## brucite H2MgO2
r2SCAN+rVV10 results
volume: 7.8 Å³ per atom
experiment: volume = 8.15 Å³/atom (diffraction)

## HNiPTh (P4/nmm)
r²SCAN results
volume: 14.4 Å³ per atom

## AsNP2Sr6 (P21/c)
r2SCAN+rVV10 results
volume: 29.5 Å³ per atom

## SrMgSi (P4/nmm)
r²SCAN results
volume: 25.8 Å³ per atom

## Ca3CeNp2P6 (C2/m)
r²SCAN results
volume: 24.3 Å³ per atom

## Ru2Sb2TaV (Pm)
r²SCAN results
volume: 18.8 Å³ per atom

## InAlP2Se8 (P222)
r2SCAN+rVV10 results
volume: 29.9 Å³ per atom

## CuF6Fr2K (Fm-3m)
r²SCAN results
volume: 18.6 Å³ per atom

## FeO6Sr2Ta (P21/c)
r2SCAN+U results
volume: 12.5 Å³ per atom
experiment: volume = 12.57 Å³/atom (diffraction)

## F6LiPdTl2 (I4/mmm)
r²SCAN results
volume: 14.4 Å³ per atom

## NiP2Zr3 (Pnma)
r²SCAN results
volume: 16.8 Å³ per atom

## ordered YPd2In0.5Ga1.5 (P-4m2)
r²SCAN results
volume: 18.9 Å³ per atom